Formula, Symmetry, Case, experiment, Functional, Remark, Result
Ge2O8SiSn, #65, -, -, DFT (PBEsol), -, bulk modulus 229 GPa
NbO6Sr2Ti, #123, "biaxial ε_∥ = +1.5%, (001) plane", -, PET-OMAD-S (machine-learned potential), -, "energy relative to the unstrained cell 6.635 meV/atom; mean in-plane stress, positive in tension 5.491 GPa"
BaO6Sc2Ti, #155, -, -, MACE-MPA-0 (machine-learned potential), without LO-TO splitting, highest zone-center phonon frequency 731 cm-1
BeF6Pd, #148, "biaxial ε_∥ = -3.6%, (0001) plane", -, WC, doubtful, mean electron effective mass 3.15 m_e
GeSnO2, -, sheet, -, r2SCAN+rVV10, doubtful, ionization energy 5.52 eV
MgO4Se, #63, -, -, DFT (r2SCAN), -, lowest optical phonon at the zone centre (negative if imaginary) 120.6 cm⁻¹
Ga2SeTe, #8, "[100], [010] shear strain component = +3%", -, LDA+SOC, -, density of states within about 0.2 eV of the Fermi level 0.024 states/eV per atom
NaCl-type CuO, -, -, CuO (C2/c): volume 10.13 Å³/atom (diffraction), DFT (r2SCAN), -, volume 9.2 Å³/atom
O6Sr2TaTi, #123, -, -, DFT (LDA), doubtful: it includes the strain energy of another functional's geometry, formation energy -3.44 eV/atom
rock salt OZn, -, -, -, rigid-ion Morse (force field), doubtful: it includes the strain energy of another functional's geometry, energy relative to the wurtzite structure -24.32 meV/atom
HgPb4Pd, #97, under uniaxial strain of -1% in the [001] direction, -, AM05, -, volume 25.5 Å³/atom
Co2CuNi2, #166, "biaxial ε_∥ = +3%, (0001) plane", -, EAM (force field), -, "energy relative to the unstrained cell 18.84 meV/atom; mean in-plane stress, positive in tension 8.198 GPa"
Ni4GeSi3, R3, +1.5% biaxial strain in the (10-10) plane, -, DFT (PBE), -, volume 12.2 Å³/atom
GaIn2P3, #119, -, -, DFT (LDA), without LO-TO splitting, highest zone-center phonon frequency 351 cm-1
Al2CuNi, #10, "under biaxial strain of +1% in the (001) plane, other dimensions fixed", -, DFT (r2SCAN), -, computed band gap 0.00 eV
WMo3, C2/m, -1.5% biaxial strain in the (010) plane, -, DFT (r2SCAN), -, longest distance from Mo to its first shell of neighbours 2.747 Å; strain normal to the (010) plane 1.337 %
BaO6PbSn2, #38, "biaxial ε_∥ = -3%, (100) plane", -, PET-OMat-S (machine-learned potential), -, volume 13.9 Å³/atom
AsISn2, #166, at p = 3 GPa, -, TPSS, -, density of states within about 0.2 eV of the Fermi level 0.143 states/eV per atom
CCo2FeSn, #123, "biaxial ε_∥ = +1.5%, (001) plane", -, DFT (PBE), -, strain normal to the (001) plane -1.057 %
N2NbV, #25, "biaxial ε_∥ = -0.8%, (001) plane", -, SevenNet-l3i5 (machine-learned potential), -, "energy relative to the unstrained cell 2.204 meV/atom; mean in-plane stress, positive in tension -4.550 GPa"
Ag8SbAs3, Amm2, -, -, MACE-MPA-0 (machine-learned potential), -, bulk modulus 73 GPa
Nb3TaW4, #65, "[001], [010] shear strain component = +4.5%", -, PET-OMat-S (machine-learned potential), -, energy relative to the unstrained cell 9.281 meV/atom; shear stress 3.938 GPa
LiAgB2C2, P-3m1, -, -, SevenNet-l3i5 (machine-learned potential), doubtful: it relaxed to a cell whose proportions differ from the given one's by over 8%; without LO-TO splitting, highest zone-center phonon frequency 1140 cm-1
GaGeSbTe4, -, 2D sheet, -, rSCAN, doubtful, electron affinity 5.15 eV
HfO8SnTi2, #3, -, -, DFT (PBEsol), -, volume 12.6 Å³/atom
Al3As2GaSb2, #35, "biaxial ε_∥ = +3.6%, (001) plane", -, GW (G0W0@PBE), -, computed band gap 0.74 eV
ZnSe, Fm-3m, -, "ZnSe (F-43m): transverse speed of sound 2.46 km/s, Debye temperature 276 K (calorimetric, T→0 limit from published cryogenic heat capacities)", DFT (LDA), -, transverse speed of sound in a polycrystal 2.745 km/s; elastic Debye temperature 349.6 K
Mo5B6, Cmmm, on the lattice of Ta5B6, -, DFT (r2SCAN), -, computed band gap 0.00 eV
MoO3, -, "sheet, +0.75% biaxial strain in its plane", -, DFT (PBEsol), -, mean distance to the nearest neighbour 1.762 Å; height between the outermost atoms 6.224 Å; shortest distance from Mo to its first shell of neighbours 1.673 Å
GeMgSc, #194, -, -, PET-OMAD-S (machine-learned potential), -, shear modulus (Hill average) 43.32 GPa; Young's modulus (Hill average) 108.2 GPa; Poisson's ratio (Hill average) 0.248; longitudinal speed of sound in a polycrystal 5.526 km/s; transverse speed of sound in a polycrystal 3.197 km/s; elastic Debye temperature 399.2 K
Mo2Se8SnTi, #12, -, -, GFN1-xTB (tight binding), doubtful: it relaxed to a cell whose proportions differ from the given one's by over 8%, density of states within about 0.4 eV of the Fermi level 0.840 states/eV per atom
AlGaN2, #156, "biaxial ε_∥ = +0.8%, (0001) plane", -, DFT (r2SCAN), -, "hole mass (harmonic mean over directions) 0.708 m_e; energy relative to the unstrained cell 1.917 meV/atom; mean in-plane stress, positive in tension 3.689 GPa"